Crystal; Symmetry; System; Functional; Remark; Result; experimental value
rocksalt thallium(I) chloride; -; -; SCAN; -; mean atomic volume 33 A^3/atom; TlCl (Pm-3m): volume = 29.68 Å³/atom (diffraction)
orthorhombic TiSi (titanium monosilicide); Cmmm; started as Amm2; DFT (PBEsol); -; formation energy from the elements -0.6 eV/atom; TiSi (orthorhombic, Pnma): formation enthalpy = -39.2 kcal/mol
cubic NbMo; Pm3̄m; -; vdW-DF-cx; -; "D(E) averaged from about 0.2 eV below to about 0.2 eV above EF 0.585 states/eV per atom; mean Fermi velocity ⟨vF⟩ 8.478 10⁵ m/s; Drude plasma energy ħω_p averaged over directions 8.429 eV; orientation-averaged ρλ product 6.280 10⁻¹⁶ Ω m²"; -
rhombohedral NaBiSeTe; R3m; -; WC; -; effective mass of electrons 0.15 m0; -
rocksalt lanthanum arsenide; Fm3̄m; +1% uniaxial strain along [110]; MACE-MPA-0 (machine-learned potential); without LO-TO splitting; highest phonon wavenumber at q = 0 (without LO–TO splitting) 122 cm^-1; -
cubic ordered Al₀.₇₅In₀.₂₅P; P4̄3m; P-43m order; GFN1-xTB (tight binding); -; mean atomic volume 23 A^3/atom; -
In2Al4P3As3; Cm; -; WC; doubtful; effective mass of electrons 0.33 m0; -
zincblende gallium nitride; -; -; GW (G0W0 from LDA); -; computed energy band gap 3.0 eV; band gap = 3.3 eV (zincblende, 0 K)